Computed values

Crystal; Symmetry; Case; Theory; Remark; Magnetic moment [Bohr magnetons per atom]; measured
orthorhombic HfIrCoIn; Imm2, no. 44; -; r2SCAN+rVV10; -; 0.26; -
rhombohedral RbEuS₂ (112̄0) surface; R3̄m, no. 166; 8.3 Å film; HISS; -; 1.50; -
CoPtCu2; I4/mmm; (100) surface, 3.6 Å film; PBEsol+SOC; -; 0.60; -
cubic TiCo₂Si; Fm3̄m, no. 225; -; DFT-PBEsol; -; 0.49; saturation moment per atom = 0.4725 μB (polycrystal, 2 K, SQUID-VSM saturation magnetization)
PuTe; Fm-3m; (110) surface, 4.3 Å film; mBEEF; -; 3.00; -
monoclinic manganese gallium oxide (110) surface; C2/m, no. 12; 5.7 Å film; DFT-r2SCAN; not the ground state; 0.71; -
monoclinic BiMnSe₃; P2₁/m, no. 11; -; DFT (LDA); -; 0.64; -
Ca2VO4; Pbam; -; LDA+U; -; 0.14; -